First-principles data

Calculations on Ta4FeGe (#125) with r2SCAN yield a calculated energy band gap of 0.00 eV.
With Eliashberg theory (on r²SCAN's linear response, with PBEsol's spin-orbit correction), we obtain for ThO (Fm-3m) a product λ⟨ω²⟩ of EPC constant and mean square phonon frequency in r2SCAN, with any SOC correction of 293 meV² and an Allen-Dynes logarithmic average frequency ω_ln (r2SCAN, any SOC correction included) of 21.5 meV.
With r2SCAN, we obtain for Ag2MgSiTeS3 (Cm) a volume per atom of 23.7 Å³ per atom.
With OFR2, we obtain for L10 FePd (P4/mmm) a net magnetization of 1.66 μB per atom. When Fe0.5Pd0.5 (alloy, Fm-3m) is measured, the saturation moment per atom is 1.604 μB.
Calculations on Cu2VO3(AsO4) (#9) with r²SCAN+U yield a calculated energy band gap of 2.23 eV.
Calculations on Sc2TeS2 (#70) with r2SCAN yield a modulus of elasticity in shear of 33 GPa and a modulus of elasticity of 83 GPa.
With r²SCANh, we obtain for KTlBr4 (#52) a calculated energy band gap of 2.90 eV.
With HSE06, we obtain for Sr3SiO (Pnma) a calculated smallest direct gap of 0.76 eV. Experimentally, it has a band gap of 0.84 eV (powder, diffuse reflectance).
With r²SCAN+rVV10, we obtain for HfTi4Te10 (#12) a net magnetization of 0.00 μB per atom.
Calculations on Cu2Ga2TeS3 (#5) with r2SCAN yield a volume per atom of 20.6 Å³ per atom.
With r2SCAN, we obtain for the (10-17) La2C surface (#166) a surface energy σ of 0.68 J/m2.
With r2SCAN, we obtain for Be5Te3Se2 (#119) a largest principal value of the r2SCAN BTE lattice thermal conductivity tensor at room temperature of 41.85 W/m-K and an increase in κ_L from natural abundance to isotopically pure at room temperature in r2SCAN of 36.1 %.
With r²SCAN, of the electrons alone, at long wavelengths, we obtain for CdZnTe2 (#122) a Δn of 0.022 and a refr. index of 2.775.
With r2SCAN, we obtain for Gd(CN2)F (#63) an E_form of -1.82 eV atom⁻¹.
Calculations on Cu3PS4 (Pmn21) with PBEsol yield a modulus of elasticity in shear of 39 GPa and a modulus of elasticity of 103 GPa.
Calculations on NaCd2InTe4 (#82) with HSE06 yield a calculated smallest direct gap of 1.59 eV.
Calculations on sulvanite Cu3NbTe4 (P-43m) with HSE06 yield a calculated smallest direct gap of 2.03 eV.
Calculations on Ni2PtSi4 (#166) with r2SCAN yield a crystal density of 7.43 g/cm3, a decomposition energy ΔE_d (compound minus competing phases) of 2 meV per atom, a cohesive energy per atom of 5.28 eV atom⁻¹ and a N(E_F) of 0.25 per eV per atom.
Calculations on kotulskite (palladium monotelluride) with PBEsol yield a modulus of elasticity in shear of 23 GPa and a modulus of elasticity of 65 GPa.
Calculations on the (12-2) KNbO2(SeO4)·H2O surface (#14) with r2SCAN (remark: perhaps lowered by a distortion) yield a surface energy σ of 0.37 J/m2.
Calculations on ScNi4P3 (#62) (wavelength: 633, thickness: 10) with r²SCAN, for the best-conducting or the mean polarisation (remark: above a zero of ε1 at 1.64 eV that is too damped to count) yield a lowest plasmon energy (best-conducting or mean polarization) of 19.97 eV.
With r²SCANh, we obtain for magnesium thiochromite (#227) a calculated smallest direct gap of 2.69 eV, a crystal density of 3.23 g/cm3 and a decomposition energy ΔE_d (compound minus competing phases) of -36 meV per atom.
With r²SCAN+rVV10, we obtain for CsPdBi (#11) a crystal density of 7.15 g/cm3, a decomposition energy ΔE_d (compound minus competing phases) of 45 meV per atom, a cohesive energy per atom of 2.98 eV atom⁻¹ and a N(E_F) of 0.22 per eV per atom.
Calculations on RbKSn2O3 (#166) with r²SCAN+rVV10 yield a net magnetization of 0.00 μB per atom.